With HSE06, we obtain for orthorhombic GaGeIn₂La₆ (space group F222) a mean atomic volume of 30.3 Å3/atom.

With bond-order (force field), we obtain for orthorhombic ordered Cd₀.₅Zn₀.₅Te (space group Pna2₁) (-2.4% uniaxial strain parallel to [001]) a mean atomic volume of 30.2 Å3/atom.

Calculations on CaZn2O3 (space group Immm) with optB88-vdW yield a mean atomic volume of 11.8 Å3/atom.

With LDA, we obtain for tetragonal O (oxygen) (space group I4/mmm) (P = 4 GPa, initial symmetry Fmmm) (remark: doubtful: the cell's symmetry or starting geometry may have kept it from a lower structure) a mean atomic volume of 8.8 Å3/atom.

With rev-vdW-DF2, we obtain for monoclinic CrGaSe₃ (space group P2₁/m) (moments aligned ferromagnetically) a mean atomic volume of 23.4 Å3/atom. When CrGaSe3 (Pnma) is measured, the volume is 23.41 Å³/atom (diffraction).

Calculations on tetragonal Mo₃Ta₅ (space group P4/mmm) with PBEsol yield a mean atomic volume of 16.6 Å3/atom.

With SevenNet-0 (machine-learned potential), we obtain for rhombohedral As₄Ga₄In₃Sb₃ (space group R3m) (pressurized to 3 GPa) a mean atomic volume of 27.2 Å3/atom.

With PET-OMat-S (machine-learned potential), we obtain for Zn6CTeCl6 (space group P4/mmm) a mean atomic volume of 20.0 Å3/atom.

With SCAN+rVV10, we obtain for hexagonal ordered InBr₁.₅I₁.₅ (space group P6̄) (pressurized to 3 GPa) a mean atomic volume of 31.7 Å3/atom.

Calculations on trigonal Au₃CoSn₄ (space group P3̄m1) with HSE12s+SOC (remark: doubtful: the run may have ended in a false, metastable or unconverged electronic or spin state) yield a mean atomic volume of 21.5 Å3/atom.

With PBEsol, we obtain for CrRh6Sn (space group P4/mmm) a mean atomic volume of 13.9 Å3/atom.

With r2SCAN, we obtain for infinite-layer CaFeO₂ (space group P4/mmm) a mean atomic volume of 11.9 Å3/atom. In experiments on it, the volume is 12.69 Å³/atom (diffraction).

Calculations on zircon-type yttrium orthovanadate with PBEsol yield a mean atomic volume of 13.1 Å3/atom. In the lab, it shows a volume of 13.28 Å³/atom (diffraction).

Calculations on tetragonal Co₂Ga₂Ir₂NiZn (space group P4mm) with HISS (remark: doubtful) yield a mean atomic volume of 12.9 Å3/atom.

With PET-OMAD-S+D3(BJ) (machine-learned potential), we obtain for hexagonal ordered Ga₀.₅Al₀.₅S (space group P6̄m2) a mean atomic volume of 20.3 Å3/atom.

Calculations on tetragonal Cu₄Rh₅ (space group I4/mmm) with PBEsol yield a mean atomic volume of 12.7 Å3/atom.

With r2SCAN, we obtain for monoclinic As₃HfLaZn (space group P2₁/m) a mean atomic volume of 23.0 Å3/atom.

With r²SCAN+D3(BJ), we obtain for rhombohedral TiSe₂ (titanium diselenide) (space group R3̄m) (pressurized to 8 GPa) a mean atomic volume of 20.4 Å3/atom. When TiSe2 (P-3m1) at ambient pressure is measured, the volume is 21.60 Å³/atom (diffraction).

Calculations on hexagonal Cl₃HSi (space group P6₃) (pressurized to 2 GPa) with PET-OMat-S+D3(BJ) (machine-learned potential) yield a mean atomic volume of 21.3 Å3/atom.

With HSE06, we obtain for monoclinic ordered RbTe₀.₇₅Se₀.₂₅ (space group Pm) ((001)-plane biaxial strain: +3%) a mean atomic volume of 41.3 Å3/atom.

With PET-OMat-S+D3(BJ) (machine-learned potential), we obtain for orthorhombic C₅H₅BrClN (space group Pca2₁) (pressurized to 1.5 GPa) (remark: doubtful: it relaxed to a cell whose proportions differ from the given one's by over 8%) a mean atomic volume of 11.4 Å3/atom. When C5H5BrClN (Pca21) at ambient pressure is measured, the volume is 12.89 Å³/atom (297 K, diffraction).

With rVV10, we obtain for tetragonal Ge₂Ni₂U (space group I4/mmm) a mean atomic volume of 16.6 Å3/atom. Measurements on it find a volume of 15.96 Å³/atom (diffraction).

With MACE-MPA-0 (machine-learned potential), we obtain for trigonal AsIn₆N₄P (space group P3m1) (pressurized to 6 GPa) a mean atomic volume of 18.3 Å3/atom.

Calculations on tetragonal CS₂ (carbon disulphide) (space group P4₂/mnm) (pressurized to 2 GPa) with LDA yield a mean atomic volume of 19.7 Å3/atom.

With r²SCAN+D3(BJ), we obtain for rhombohedral LaBr₃ (lanthanum(III) bromide) (space group R3̄) a mean atomic volume of 40.2 Å3/atom. Experimentally, LaBr3 (P63/m) has a volume of 30.98 Å³/atom (diffraction).

With PBEsol, we obtain for orthorhombic HfNi₃Pt₃Ti (space group Fmmm) (pressurized to 3 GPa) a mean atomic volume of 13.5 Å3/atom.

Calculations on orthorhombic MgNi₂ (space group Pnma) with EAM (force field) yield a mean atomic volume of 15.3 Å3/atom. Experiment gives MgNi2 (P63/mmc) a volume of 13.29 Å³/atom (diffraction).

Calculations on HfAuSiAs (space group P4/nmm) with PBEsol yield a mean atomic volume of 17.5 Å3/atom.

With r2SCAN, we obtain for orthorhombic AsNO (space group I2₁2₁2₁) a mean atomic volume of 14.8 Å3/atom.

With PBEsol, we obtain for cubic ordered Ta₀.₇₅Nb₀.₂₅Al₃ (space group Im3̄m) a mean atomic volume of 15.7 Å3/atom.

With r2SCAN, we obtain for monoclinic Co₅MoPtTa (space group C2) (remark: doubtful) a mean atomic volume of 12.4 Å3/atom.

With r2SCAN, we obtain for cubic CaSi₂ (calcium disilicide) (space group P4₃32) a mean atomic volume of 21.4 Å3/atom. Measurements on CaSi2 (P-3m1) find a volume of 22.25 Å³/atom (diffraction).